Computed values

r2SCAN gives a (010)-oriented monoclinic Sr₂RhO₅ surface (P2₁/c) a surface energy of 0.9 J/m².

r2SCAN predicts that tetragonal boron thiophosphate (BPS₄) (I-4) has a density of 2.46 g/cm³, an energy above competing phases of 22 meV/atom and a cohesive energy of 3.91 eV/atom. When BPS4 (α, orthorhombic, I222) is measured, the density is 2.12 g/cm³ (calculated from measured lattice parameters, X-ray).

r2SCAN predicts that a (001)-oriented tetragonal Sr₂Fe₃RuSi₄ surface (P4/nmm) has a surface energy of 1.0 J/m².

PBEsol+DMFT at 600 K with a fixed double counting gives Nb7Fe6B8 (P6/m) (double counting: fixed, bands: pbesol, kelvin: 600) a magnetic ions' share of the states at the poorer edge of the gap by DMFT, taken as 0 if there is no gap or a wide band sets it of 0.00 %.

r2SCAN gives rhombohedral ZrTiVMn₃ (R3m) a largest atomic moment of 2.93 μB, a magnetisation of 0.47 T and a size of the spin polarisation at Fermi level of 28 %.

r2SCAN predicts that TiGeSi (Cmcm) has a calculated band gap of 0.0 eV.

HSE06 gives tetragonal B₃P₃N₈ (P-4) a Young's modulus in HSE06 of 503 GPa, a shear modulus of 211.6 GPa and a bulk modulus of 268 GPa.

r2SCAN predicts that orthorhombic Ba₂SnMo₂N₄ (Pmc2₁) has a density of 6.02 g/cm³, an energy above competing phases of 135 meV/atom, a cohesive energy of 4.89 eV/atom and a states at Fermi level of 0.51 per eV per atom.

r2SCAN predicts that orthorhombic TiCrAs (Pnma) has a largest atomic moment of 2.64 μB, a magnetisation of 0.00 T, a size of the spin polarisation at Fermi level of 0.00 % and a lead of parallel spins over the best other order of -227 meV per magnetic atom.

r2SCAN predicts that tetragonal Sc₂Ag (I4/mmm) (remark: the magnetic order is undecided) has a net moment of 0.6 μB per atom.

r2SCAN+rVV10 predicts that cubic perovskite SrVO₃ has a volume of 11 Å³ per atom. As measured, SrVO3 (Pm-3m) has a volume of 11.33 Å³/atom (diffraction).

HSE06 predicts that rhombohedral AlSi₃C₃N (R3m) has a calculated band gap of 2.8 eV.

PBEsol+DMFT at 600 K with a fixed double counting, paramagnetic predicts that tetragonal MnCoSi₄ (P4/mmm) (double counting: fixed, bands: pbesol, kelvin: 600) has a paramagnet's gap by DMFT of 0.0 eV, a mass enhancement by DMFT of 1.35, an electronic heat capacity coefficient γ by DMFT, per formula unit of 7.2 mJ/(mol K²), a lasting local moment by DMFT of 0.28 μB and a largest instantaneous local moment along one axis by DMFT of 1.76 μB.

r2SCAN+U predicts that hexagonal NaFeOF₂ (P6₃/mmc) has a calculated least direct gap of 2.94 eV.

r2SCAN predicts that rhombohedral Ni₄Sn₇As₆ (R-3) has a density of 7.41 g/cm³, an energy above competing phases of 75 meV/atom, a cohesive energy of 3.56 eV/atom and a states at Fermi level of 0.30 per eV per atom.

r2SCAN predicts that hexagonal TiCu₃Au₂ (P-62m) has a volume of 14 Å³ per atom.